Simulation summary

Experiment gives Mo (Im-3m) a product of resistivity and mean free path of 6.2 10⁻¹⁶ Ω m² (film, 295 K, by Fuchs' model, Fuchs-Sondheimer fit of resistivity against thickness). Experiment gives unstrained Mo (Im-3m) a plasma energy of 7.2 eV (295 K, Drude fit). revTPSS predicts that molybdenum (+1% uniaxial strain along [110], other dimensions held) has an electronic density of states near the Fermi level (within about 0.2 eV) of 0.614 states/eV per atom, a Fermi velocity averaged over the Fermi surface of 7.931 10⁵ m/s, a Drude plasma energy ħω_p averaged over directions of 8.473 eV and a direction-averaged ρλ of 6.253 10⁻¹⁶ Ω m².